First-principles data

1. monoclinic Nb₅GaSn₂ (C2/c), (100)-oriented surface, film 10.6 angstroms in thickness: BEEF-vdW (remark: doubtful: it includes the strain energy of another functional's geometry) surface energy 2.0 J/m2
2. monoclinic BaSn₅Te₆ (C2/m), (010)-oriented surface, film 13.6 angstroms in thickness: r2SCAN meta-GGA ionization potential 4.9 eV
3. tetragonal TiVGe (I4/mmm), neutral Va_Ge center, 30-atom simulation cell: AM05 density of states within about 0.4 eV of the Fermi level 0.753 states/eV per atom
4. Nb2Zn3Ga (R-3m), neutral Zn vacancy, 24-atom cell, from the pure elements: DFT (PBEsol) formation energy 1.7 eV
5. Cu2ZnSnSe4 (I-42m), Mn substituting for Cu, 1 in 8: r²SCAN+rVV10 (remark: doubtful: the moment doesn't fit the electron count, so bands are partly filled on this k-mesh) net spin moment of the cell 4.519 μB, largest spin moment on one atom 4.332 μB
6. orthorhombic FrZnI₃ (Cmc2₁), (110)-oriented surface, film 14.5 angstroms in thickness: DFT (PBEsol) ionization potential 5.4 eV
7. orthorhombic Sr₂HgAsSb (Cmc2₁), (100)-oriented surface, film 6.9 angstroms in thickness: sX-LDA calculated smallest direct gap 1.091 eV
8. fluorite-type PtAl₂: MEAM (force field) volume 18 Å³/atom [experiment: volume 17.20 Å³/atom (diffraction)]
9. scheelite-type SrMoO₄, Ti_Mo center, 1 in every 4 substituted: DD-r²SCANH calculated gap between filled and empty levels 3.631 eV, net spin moment of the cell 2 μB, largest spin moment on one atom 0.804 μB
10. RuWO5 (Amm2): PET-MAD-S 1.6 (machine-learned potential) volume 13 Å³/atom
11. CuSn4 (P4/nbm), (100) surface, 12.6 Å film: PBEsol+D3(BJ) (remark: doubtful: it includes the strain energy of another functional's geometry) surface energy 1.1 J/m2
12. tetragonal Ta₆CrRu (I4/mmm): DFT (PBEsol) density of states within about 0.2 eV of the Fermi level 0.640 states/eV per atom, shear modulus (Hill average) 92.73 GPa, Young's modulus (Hill average) 245.6 GPa, elastic constant C11 355.6 GPa, elastic constant C12 185.2 GPa, elastic constant C13 169.2 GPa
13. monoclinic Sr₃In₄Al₂ (C2/m): r²SCAN+D3(BJ)-ATM formation energy -0.5 eV/atom
14. cubic TiNi₇ (Fm3̄m), Hf_Ti center, 1 in every 4 substituted: HSE06 hybrid DFT (remark: doubtful: the cells may be in different spin or electronic states, so their differences needn't come from the stated change) density of states within about 0.4 eV of the Fermi level 0.227 states/eV per atom, spin polarisation near the Fermi level -28.40 %, net spin moment of the cell 13.31 μB
15. tetragonal ordered Mg₀.₄Cd₀.₄Zn₀.₂Te (I4̄m2): DFT-LDA calculated widest gap near the Fermi level 1.194 eV, calculated gap between filled and empty levels 1.194 eV
16. TaW2B4 (Immm), neutral B vacancy (9-fold site), 35-atom cell: HISS density of states within about 0.4 eV of the Fermi level 0.228 states/eV per atom
17. orthorhombic Mn₄Pt₂CuAg (C222): SOGGA11 (remark: not the ground state) magnetic moment 2.0 μB/atom
18. trigonal Pt₂Al₃ (P3̄m1), In_Al center (6-fold site), 1 in every 27 substituted: r2SCAN meta-GGA density of states within about 0.4 eV of the Fermi level 0.183 states/eV per atom
19. MgSn₃O₄, two-dimensional structure: DFT-LDA (remark: doubtful) electron affinity 2.8 eV
20. full-Heusler TiMn₂Ge, (110)-oriented surface, film 8.2 angstroms in thickness: r2SCAN meta-GGA (remark: doubtful) density of states within about 0.2 eV of the Fermi level 0.650 states/eV per atom, spin polarisation near the Fermi level -12.40 %, largest spin moment on one atom 2.958 μB
21. monoclinic Sc₃In₂AlN₆ (P2/m): r²SCAN+D3(BJ)-ATM formation energy -1.3 eV/atom
22. MgCd2S3 (Cmc21), (010) surface, 10.6 Å film: HSE06 hybrid DFT electron affinity 3.7 eV
23. YInSe2 (R-3m), neutral Se vacancy, 28-atom cell, from the pure elements: DFT (PBEsol) formation energy 3.6 eV
24. GeSi2 (P63/mmc), Mg substituting for Si (next to 4 Si), 1 in 24: DFT (PBEsol) (remark: doubtful) net spin moment of the cell 0.498 μB, largest spin moment on one atom 0.042 μB
25. Ag2In2STe2Se (C2): DFT (PBEsol) transverse speed of sound in a polycrystal 1.555 km/s, elastic Debye temperature 169.7 K
26. CoSn4 (I41/acd), (001) surface, 11.5 Å film: r²SCAN+rVV10 (remark: doubtful) density of states within about 0.2 eV of the Fermi level 0.542 states/eV per atom
27. Mg2Cd3Te5 (I-4m2), (100) surface, 4.6 Å film: r2SCAN meta-GGA electron affinity 3.2 eV
28. hexagonal Sr₆PtBi₂ (P6̄2m), (101̄0)-oriented surface, film 22.9 angstroms in thickness: DFT (PBEsol) density of states within about 0.2 eV of the Fermi level 0.711 states/eV per atom
29. MgYPdAu, (110) surface slab, approximately 12 Å thick: HSE06 hybrid DFT calculated band gap 0.0 eV
30. orthorhombic Be₈S₇O (Imm2): SevenNet-0 (machine-learned potential) highest zone-centre vibration of the computed cell 638.1 cm⁻¹, energy of mixing from BeO and BeS in the P42/mnm structure 102.0 meV/atom
31. tetragonal Y₂Sb (I4/mmm): SevenNet-0 (machine-learned potential) bulk modulus 60 GPa
32. Zn4S2SeTe (I-4), Sb substituting for Se, 1 in 5: r2SCAN meta-GGA net spin moment of the cell 1 μB, largest spin moment on one atom 0.244 μB